Calculated properties

Q: What does r2SCAN+rVV10 give for AlZnCo₂Pd₂Ti₂ (P4̄m2, No. 115)?
A: The density of states within about 0.2 eV of the Fermi level is 0.452 states/eV per atom.

Q: What does mBEEF give for Co₆NbSi₅ (Cmmm, No. 65) (under 6 GPa pressure)?
A: The density of states within about 0.4 eV of the Fermi level is 0.624 states/eV per atom.

Task: estimate the LDA result for InRb₂AsBr₆ (R3̄, No. 148).
Answer: mean electron effective mass 0.17 electron masses

Task: estimate the MACE-MPA-0 (machine-learned potential) result for Cu₈CoTi₇ (Pmm2, No. 25).
Answer: formation energy -0.12 eV per atom

Task: estimate the r2SCAN+D3(BJ) result for Sn4Se5Te3 (P3m1).
Answer: density 6.410 g/cm³, mean distance to the nearest neighbour 2.882 Å, lattice constant a 3.945 Å, lattice constant c 24.07 Å and mean distance from the Sn site to its 6 nearest neighbours 2.910 Å

Q: What does HSE06 give for MoV₃Nb₂ (R3̄m, No. 166) (biaxially strained by -3% in the (0001) plane)?
A: The energy relative to the unstrained cell is 28.89 meV/atom and the mean in-plane stress, positive in tension is -10.19 GPa.

Task: estimate the HSE06+D3 result for C₆H₄BrNO (P2₁, No. 4).
Answer: volume 12.7 Å³ per atom
In experiments on C6H4BrNO (P21), the volume is 11.84 Å³/atom (100 K, diffraction).

Q: What does r²SCAN give for AlB2-type VB2 (P6/mmm) (-2.4% biaxial strain in the (0001) plane)?
A: The lattice constant a is 2.915 Å, the lattice constant c is 3.054 Å, the density is 5.360 g/cm³, the mean distance to the nearest neighbour is 1.880 Å, the shortest distance from B to its first shell of neighbours is 1.683 Å and the longest distance from B to its first shell of neighbours is 1.683 Å.
When unstrained VB2 (P6/mmm) is measured, a = 2.99, c = 3.054 Å (polycrystal, X-ray diffraction) and the density is 5.05 g/cm³.

Task: estimate the MACE-MPA-0 (machine-learned potential) result for MnSrP (P4/nmm, No. 129) (under 1.5 GPa pressure).
Answer: volume 21.7 Å³ per atom

Task: estimate the WC result for InY₄S₃ (I4/mmm, No. 139).
Answer: density of states within about 0.2 eV of the Fermi level 0.285 states/eV per atom

Q: What does LDA give for Ir8Ni (I4/mmm) (+2% biaxial strain in the (110) plane)?
A: The volume is 13.7 Å³ per atom.

Q: What does EAM (force field) give for AlTa₅ (Cmmm, No. 65) (remark: doubtful: it relaxed to a cell whose proportions differ from the given one's by over 8%; without LO-TO splitting)?
A: The highest zone-center phonon frequency is 259 cm⁻¹.

Task: estimate the PBEsol+D3 result for chalcopyrite MgGeP₂ (biaxially strained by +1% in the (001) plane).
Answer: mean electron effective mass 0.35 electron masses

Task: estimate the rVV10 result for C5H10N2Te2 (C2/c) (at 4 GPa).
Answer: hole mass (harmonic mean over directions) 0.814 m_e

Task: estimate the r2SCAN+rVV10 result for C₆H₁₀S₂ (P2₁/c, No. 14) (biaxially strained by +1.5% in the (001) plane).
Answer: volume 10.6 Å³ per atom

Q: What does HSE06 give for Ti3VCrN5 (R3m)?
A: The theoretical band gap is 0.00 eV.